DFT results

Calculations on Ti₂LiO₄ spinel with rev-vdW-DF2 (remark: without LO-TO splitting) yield a highest-frequency Γ mode without LO–TO splitting of 625 1/cm. Measurements on Ti2LiO4 (Fd-3m) find a highest zone-centre phonon of 625.4 cm⁻¹ (film, 294 K, polarised Raman scattering). Calculations on rock-salt LiH with optB88-vdW (remark: without LO-TO splitting) yield a highest-frequency Γ mode without LO–TO splitting of 569 1/cm. In experiments on it, the highest zone-centre phonon is 592 cm⁻¹ (zone-centre TO phonon). Calculations on Li₂GeO₃ (#36) with LAK (remark: without LO-TO splitting) yield a highest-frequency Γ mode without LO–TO splitting of 818 1/cm. With r2SCAN0, we obtain for orthorhombic W₃Al₂O₁₂ (remark: without LO-TO splitting) a highest-frequency Γ mode without LO–TO splitting of 1102 1/cm. Calculations on B1 LiCl with r2SCANh (remark: without LO-TO splitting) yield a highest-frequency Γ mode without LO–TO splitting of 192 1/cm. In the lab, LiCl (Fm-3m) shows a highest zone-centre phonon of 201 cm⁻¹ (film, far-infrared transmission). With PBE0, we obtain for calomel (HgCl) (remark: without LO-TO splitting) a highest-frequency Γ mode without LO–TO splitting of 287 1/cm. When it is measured, the highest zone-centre phonon is 275 cm⁻¹ (Raman scattering). Calculations on CoSb₃ skutterudite with vdW-DF3-opt2 (remark: without LO-TO splitting) yield a highest-frequency Γ mode without LO–TO splitting of 263 1/cm. In the lab, it shows a highest zone-centre phonon of 275 cm⁻¹ (skutterudite, highest infrared-active F_u mode, far-infrared spectroscopy). With DFT-r2SCAN, we obtain for Pb₂KCl₅ (#14) (remark: it relaxed far from the starting structure; without LO-TO splitting) a highest-frequency Γ mode without LO–TO splitting of 215 1/cm. Calculations on wurtzite CdSe (P63mc) with PET-OMAD, harmonic, on a structure that the potential relaxed and DFT didn't (remark: without LO-TO splitting) yield a highest-frequency Γ mode without LO–TO splitting of 184 1/cm. With DFT (LDA), we obtain for rock-salt AgBr (Fm-3m) (remark: without LO-TO splitting) a highest-frequency Γ mode without LO–TO splitting of 96 1/cm. In the lab, it shows a highest zone-centre phonon of 85 cm⁻¹ (25 K, far-infrared reflection). With DFT-PBEsol, we obtain for chalcopyrite AgGaS2 (I-42d) (remark: without LO-TO splitting) a highest-frequency Γ mode without LO–TO splitting of 351 1/cm. Experiment gives it a highest zone-centre phonon of 368 cm⁻¹ (a transverse E mode). With MS2, we obtain for Ge (remark: without LO-TO splitting) a highest-frequency Γ mode without LO–TO splitting of 297 1/cm. In the lab, it shows a highest zone-centre phonon of 301 cm⁻¹ (diamond type, Raman scattering). With r2SCAN+U, harmonic, we obtain for MnBaO₃ (#186) (remark: without LO-TO splitting) a highest-frequency Γ mode without LO–TO splitting of 667 1/cm. In experiments on it, the highest zone-centre phonon is 660 cm⁻¹ (single crystal, 295 K, Raman). Calculations on CoTiO3 (R-3) with DFT-HSE06 (remark: without LO-TO splitting) yield a highest-frequency Γ mode without LO–TO splitting of 713 1/cm. Measurements on CoTiO3 (R-3) find a highest zone-centre phonon of 693 cm⁻¹ (ilmenite, single crystal, 300 K, polarized Raman scattering). Calculations on pyrophanite (MnTiO3) (R-3) with revTPSS (remark: without LO-TO splitting) yield a highest-frequency Γ mode without LO–TO splitting of 635 1/cm. Measurements on it find a highest zone-centre phonon of 684 cm⁻¹ (ilmenite, ceramic, 300 K, Raman spectroscopy). With AM05, we obtain for CsCl-type CsI (#221) (remark: without LO-TO splitting) a highest-frequency Γ mode without LO–TO splitting of 46 1/cm. As measured, it has a highest zone-centre phonon of 63.71 cm⁻¹ (measured phonon dispersion).